Simulation summary

GGA-PBE predicts that orthorhombic CaNi₂O₄ (space group Cmcm) has a cell volume per atom of 10 Å³/atom.

MACE-MPA-0 (machine-learned potential) gives tetragonal In₃GaN₂As₂ (space group P4̄m2) (+1% isotropic strain within the (100) plane) a cell volume per atom of 21 Å³/atom.

PET-OMat-S (machine-learned potential) gives CoPdNi2Si2Ge2 (space group Pm) a cell volume per atom of 14 Å³/atom.

PET-MAD-S 1.6 (machine-learned potential) gives rhombohedral ordered In₀.₈Ga₀.₂P (space group R3m) a cell volume per atom of 25 Å³/atom.

PET-MAD-S 1.6 (machine-learned potential) predicts that orthorhombic NbWMoSi₆ (space group Fmm2) (-1.2% isotropic strain within the (001) plane) has a cell volume per atom of 13 Å³/atom.

LDA predicts that zinc-blende silicon carbide (-0.5% isotropic strain within the (111) plane) has a cell volume per atom of 10 Å³/atom. Measurements on unstrained SiC (F-43m) find a volume of 10.35 Å³/atom (diffraction).

SevenNet-l3i5 (machine-learned potential) gives tetragonal SrCaSn₂O₆ (space group P4/mmm) a cell volume per atom of 14 Å³/atom.

EAM (force field) predicts that tetragonal FePtNi₆ (space group P4/mmm) (+1% [100] uniaxial strain) has a cell volume per atom of 11 Å³/atom.

rev-vdW-DF2 predicts that MoReSe4 (space group P-6m2) has a cell volume per atom of 20 Å³/atom.

GGA-PBEsol gives YScInN3 (space group P-3m1) (P-3m1 order with 33% unlike pairs) a cell volume per atom of 13 Å³/atom.

GFN1-xTB (tight binding) gives Ga5P2As3 (space group Imm2) a cell volume per atom of 23 Å³/atom.

r²SCAN predicts that NaCrSe2 (space group R-3m) has a cell volume per atom of 21 Å³/atom. In experiments on it, the volume is 20.50 Å³/atom (300 K, diffraction).